DFT results

Calculations on Ga₈N₅P₃ (space group P3m1, #156) ((0001) biaxial strain, ε = +3%) with PBE yield a length of lattice vector a of 3.569 Å, a cell length c of 22.52 Å, a density of 4.817 g/cm³, a ⟨dNN⟩ of 2.075 Å, a min. P–1NN distance of 2.270 Å and a d_max from P to its first coordination shell of 2.391 Å.
With PBE+D3(BJ), we obtain for HfCl₄ (hafnium tetrachloride) (space group P2/c, #13) (-2% uniaxial deformation along [001]) a length of lattice vector a of 6.274 Å, a length of lattice vector b of 7.471 Å, a cell length c of 6.052 Å, a density of 3.931 g/cm³, a ⟨dNN⟩ of 2.372 Å and a min. Hf–1NN distance of 2.308 Å. Measurements on HfCl4 (P2/c) find a = 6.327, b = 7.377, c = 6.2 Å (diffraction, on the paper's own axes). Measurements on unstrained HfCl4 (P2/c) find a density of 3.9 g/cm³.
Calculations on Ge₂SiN₄ (space group I4̄2d, #122) ((001) biaxial strain, ε = +1%) with PBEsol yield a length of lattice vector a of 6.802 Å, a cell length c of 6.543 Å, a density of 5.033 g/cm³, a ⟨dNN⟩ of 1.777 Å, a min. Ge–1NN distance of 1.854 Å and a d_max from Ge to its first coordination shell of 1.858 Å.
With PBE, we obtain for RbZn₄As₃ (space group P4/mmm, #123) ((001) biaxial strain, ε = -1.5%) a length of lattice vector a of 4.153 Å, a cell length c of 10.62 Å, a density of 5.186 g/cm³, a ⟨dNN⟩ of 2.677 Å, a min. Zn–1NN distance of 2.511 Å and a d_max from Zn to its first coordination shell of 2.666 Å. When unstrained RbZn4As3 (P4/mmm) is measured, a = 4.171, c = 10.355 Å (200 K, diffraction).